We ran r²SCAN on the (001) facet of FrVTe2 (#15) (8.5 Å film) and found that its mean nearest-neighbour distance is 2.934 Å, its height difference between the highest and lowest nuclei in the film is 7.912 Å and its shortest nearest-neighbor distance is 2.481 Å. We ran GGA-PBEsol on a V_La^0 center (next to 3 As and 3 Sb) in La6Sb3As2Te (#12) (36-atom cell) and found that its electronic DOS in a window of about ±0.4 eV centered on the Fermi energy is 0.287 states/eV per atom. When a Be_Si center in Ba3SiO5 (#140) (1 in 4) is calculated with HSE, the calculated max. energy gap near EF is 3.036 eV, the calculated HOMO-LUMO energy gap ΔEHL is 1.724 eV, the M_tot per cell is 2 μ_B and the maximum local spin moment is 0.419 μ_B. We ran DFT-LDA on an ultrathin sheet of AgPbI3 (#36) (1 layer) and found that its me* is 0.40 m_0. We ran GGA-PBEsol on a Ra_Ba center (site 1 of 3) in Ba5Sb4 (#14) (1 in 20) and found that its unit-cell parameter a is 9.882 Å, its lattice constant b is 9.018 Å, its lattice parameter c is 8.979 Å, its average nearest-neighbor distance at the 6-coordinate dopant site is 3.626 Å and its ΔV_atom/V_atom is 0.455 %. When a neutral Ta vacancy in K3Ta2NbO9 (Cmmm) (30-atom cell) is calculated with PBEsol+SOC, the M_tot per cell is 4.992 μ_B, the maximum local spin moment is 0.834 μ_B and the maximum on-site orbital magnetic moment (absolute value) is 0.014 μ_B. We ran r²SCAN on LiSn2Cl5 (#1) (remark: doubtful) and found that its hole conductivity effective mass (directional harmonic mean) is 1.064 m_0. When a V_Si^0 center (next to 2 Ge, 1 Si and 1 Sn) in Si4Ge3Sn (#38) (32-atom cell, from the pure elements) is calculated with GGA-PBEsol, the energy of formation is 1.06 eV. As measured, Ba2LaRuO6 (P-1) has an ordered moment of 1.96 μB (powder, for Ru, neutron diffraction). When Ba2LaRuO6 (#2) is calculated with PBE0 (remark: not the ground state), the calculated max. energy gap near EF is 2.970 eV, the calculated HOMO-LUMO energy gap ΔEHL is 2.970 eV and the maximum local spin moment is 1.890 μ_B. When the (001) surface of GaAl4N5 (Immm) (7.2 Å film) is calculated with DFT-LDA, the ionization potential is 4.76 eV. Experiment gives PtSe2 (1T, P-3m1) a band gap of 0.62 eV (film, bilayer, scanning tunneling spectroscopy). We ran HSE06+D3 on PtSe2 (R-3m) and found that its calculated bandgap is 0.90 eV. In the lab, bulk PdS (P42/m) shows a band gap of 1.6 eV. When the (101) surface of PdS (P42/mmc) (15.1 Å film) is calculated with HSE, the calculated bandgap is 0.97 eV.